PBEsol gives Sn3SiGe4 (space group Amm2) (+1% biaxial (100) strain at constant perpendicular cell length) a calculated energy band gap of 0.0 eV.
HSE06 predicts that rubidium potassium copper chloride (Rb2KCu3Cl6) (space group C2/m) has a calculated energy band gap of 4.8 eV.
DD-RSH-CAM gives β-gallium monosulfide (P63/mmc symmetry prior to optimization) a calculated energy band gap of 2.6 eV. In experiments on it, the band gap is 2.5 eV.
SOGGA predicts that rock-salt scandium monosulphide ([001] axis strained uniaxially by -1.5%) has a calculated energy band gap of 0.0 eV. When unstrained ScS (Fm-3m) is measured, the band gap is 0 eV (a metal, no gap).
HSE06 gives indium gallium aluminum phosphide (In3GaAlP5) (space group Cm) a calculated energy band gap of 2.0 eV.
DD-RSH-CAM+SOC gives In2HfBr6 (space group C2/m) a calculated energy band gap of 4.1 eV.
HSE06 gives SrBiAsO6 (space group P312) (+1.2% biaxial strain in the (0001) plane) a calculated energy band gap of 3.1 eV.
r2SCAN gives WVSi2C4 (space group P3m1) a calculated energy band gap of 0.0 eV.
PBEsol gives potassium sodium lithium arsenide (KNaLiAs) (space group R3m) a calculated energy band gap of 0.0 eV.
HSE06 predicts that the Zr-In-Ga compound ZrIn2Ga (space group P4/mmm) has a calculated energy band gap of 0.0 eV.
LDA predicts that Ga2Al2N3As (space group P3m1) ((0001)-plane biaxial strain: +2%) has a calculated energy band gap of 0.0 eV.
evGW0@r2SCAN gives Mg2SiO4 (space group P-3m1) a calculated energy band gap of 8.1 eV. Experiment gives Mg2SiO4 (forsterite, Pnma) a band gap of 7.8 eV.